Calculated properties

Within DFT (r2SCAN), Zn2Au2Ca3As4 (space group #164) is found to have a mean atomic volume of 22.0 Å^3/atom.

RhBiCa2O6 (space group #14) was studied in DFT (r2SCAN), where its shortest Rh–O bond length equals 2.04 Å, its shortest Bi–O bond length equals 2.13 Å and its shortest Ca–O bond length equals 2.32 Å.

AuVNb (space group #42) was studied in DFT (r2SCAN), where its mean atomic volume equals 16.3 Å^3/atom.

Sr5BaO6 (space group #12) was studied in r2SCAN with spin–orbit coupling, where its spin splitting of the valence band equals 0.00 meV, its α (VB spin splitting) equals 0.00 eV Å, its energy separation of the spin-split conduction bands equals 0.00 meV and its conduction band spin splitting parameter αc equals 0.00 eV Å.

Within DFT (r2SCAN), Al2K2O3F2 (space group #12) is found to have a first-order pressure coefficient of the electronic gap of 102 meV/GPa, a computed band gap volume deformation potential of -4.61 eV, a computed dE_g^dir/d ln V of -4.61 eV and a K of 45.2 GPa.

Within DFT (r2SCAN), Sn2Ag5Sr (space group #71) is found to have a mean Bader basin volume V_Bader of Sr of 21.0 Å3, a mean Bader basin volume V_Bader of Ag of 22.3 Å3 and a mean Bader basin volume V_Bader of Sn of 25.7 Å3.

Within DFT (r2SCAN), CoTi10As5 (space group #97) (remark: metallic, and in good metals electrons carry most of the heat) is found to have a Pugh ratio (K/G) of 1.84, a longitudinal wave velocity of 6.44 km s⁻¹, a transverse sound velocity of 3.61 km s⁻¹, a vm of 4.02 km s⁻¹, a Debye temperature (ΘD) of 481 K and a minimum phonon thermal conductivity of 1.2 W m⁻¹ K⁻¹.

Al2PdHf (space group #63) was studied in DFT (r2SCAN), where its number of 5d electrons per hafnium atom in filled states equals 3.0, its occupied Hf 5d band center relative to the Fermi level equals -2.53 eV, its number of 4d electrons per palladium atom in filled states equals 9.2, its occupied Pd 4d band center relative to the Fermi level equals -4.60 eV, its number of 3p electrons per aluminum atom in filled states equals 2.3 and its occupied Al 3p band center relative to the Fermi level equals -3.62 eV.

Na2H2S (space group #139) was studied in r2SCAN shifted to the HSE06 gap, where its threshold energy for direct absorption of 1 per micrometer equals 4.85 eV, its computed offset of the absorption onset above the band gap equals 0.06 eV, its threshold energy for direct absorption of 10 per micrometer equals 4.94 eV, its direct absorption coefficient at 589 nm equals 0.00 per μm and its limiting efficiency of a 0.5-micrometre-thick solar cell based on the direct absorption spectrum equals 0.0 %.

LaTiTeO6 (space group P312) was studied in DFT (r2SCAN), where its mean Bader charge on lanthanum atoms equals 2.30 e, its mean Bader charge on titanium atoms equals 2.27 e, its mean Bader charge on tellurium atoms equals 2.98 e and its mean Bader charge on oxygen atoms equals -1.26 e.

Al3GaV12 (space group #47) was studied in DFT (r2SCAN), where its V 3d projected DOS at the Fermi level (states/eV per V atom) equals 1.24, its Ga 4s projected DOS at the Fermi level (states/eV per Ga atom) equals 0.025, its Ga 4p projected DOS at the Fermi level (states/eV per Ga atom) equals 0.26 and its Al 3p projected DOS at the Fermi level (states/eV per Al atom) equals 0.30.

CoFe4Ta (space group #216) was studied in DFT (r2SCAN), where its ε1 at 633 nm equals 0.19 and its ε2 at 633 nm equals 28.

C14H16N2S4 (space group #15) was studied in r2SCAN+rVV10, where its number of 2p electrons per carbon atom in filled states equals 2.9, its centre of gravity of the occupied C 2p states with respect to the top of the valence band equals -5.20 eV, its number of 1s electrons per hydrogen atom in filled states equals 0.7, its centre of gravity of the occupied H 1s states with respect to the top of the valence band equals -5.79 eV, its number of 2p electrons per nitrogen atom in filled states equals 3.6 and its centre of gravity of the occupied N 2p states with respect to the top of the valence band equals -3.30 eV.

Within r2SCAN+rVV10, C2H8N4O6Zn (space group #2) is found to have a number of 2p electrons per nitrogen atom in filled states of 3.4, a centre of gravity of the occupied N 2p states with respect to the top of the valence band of -3.81 eV, a number of 1s electrons per hydrogen atom in filled states of 0.4 and a centre of gravity of the occupied H 1s states with respect to the top of the valence band of -6.67 eV.

C12H20Cl8N2Ni3O2 (space group #2) was studied in r2SCAN+rVV10, where its conduction-band effective mass along the [1−10] axis equals 11 mₑ.

C3H8ClNO4 (space group #14) was studied in r2SCAN+rVV10, where its mean atomic volume equals 8.8 Å^3/atom. In the lab, it shows a volume of 9.71 Å³/atom (293 K, diffraction).

Within DFT (r2SCAN), Au2NdGe2 (space group #139) is found to have a DOS at the Fermi level of 0.25 per eV per atom.

Within DFT (r2SCAN), Ni2LaBaAs2 (space group #164) is found to have a number of 5p electrons per barium atom in filled states of 6.0, an occupied Ba 5p band center relative to the Fermi level of -13.57 eV, a number of 5d electrons per lanthanum atom in filled states of 2.1, a number of 4f electrons per lanthanum atom in filled states of 0.2, an occupied La 4f band center relative to the Fermi level of -1.58 eV and a number of 3d electrons per nickel atom in filled states of 9.0.

Within DFT (r2SCAN), Cu2YCa (space group #38) is found to have a R at λ = 450 nm of 49 %, a R at λ = 550 nm of 61 %, a R at λ = 633 nm of 71 % and a R at λ = 650 nm of 72 %.

Ga9Mg2Sr3 (space group #71) was studied in DFT (r2SCAN), where its mean Bader charge on strontium atoms equals 1.30 e, its mean Bader charge on magnesium atoms equals 1.46 e and its mean Bader charge on gallium atoms equals -0.76 e.

Within r2SCAN+rVV10, AuFr2Cl5 (space group #107) is found to have an energy above hull (E_hull) of 23 meV per atom, a ρ of 5.03 g cm⁻³ and a DFT+SOC formation energy of -1.439 eV per atom.

The 119Sn Mössbauer spectrum of Sn2GeAsP2 (space group Fmm2) was studied in DFT (r2SCAN), where its δ(Sn) relative to CaSnO3 or SnO2 equals 2.28 mm/s, its ΔEQ(Sn) equals 0.25 mm/s, its principal component of the electric field gradient at the tin site equals -2.91 ×10²¹ V/m² and its asymmetry parameter η of the Sn EFG tensor equals 0.55.

Pd2Rh2Ru (space group #164) was studied in hybrid DFT (HSE06), where its computed band-gap energy equals 0.00 eV.

Sr2USe4 (space group Pbam) was studied in r2SCAN+rVV10, where its principal component of the electric field gradient at the strontium site equals 3.09 ×10²¹ V/m², its asymmetry parameter η of the Sr EFG tensor equals 0.93, its modulus of the strontium nuclear quadrupole coupling e²Qq/h equals 22.8 MHz and its highest NQR transition frequency for Sr equals 3.52 MHz.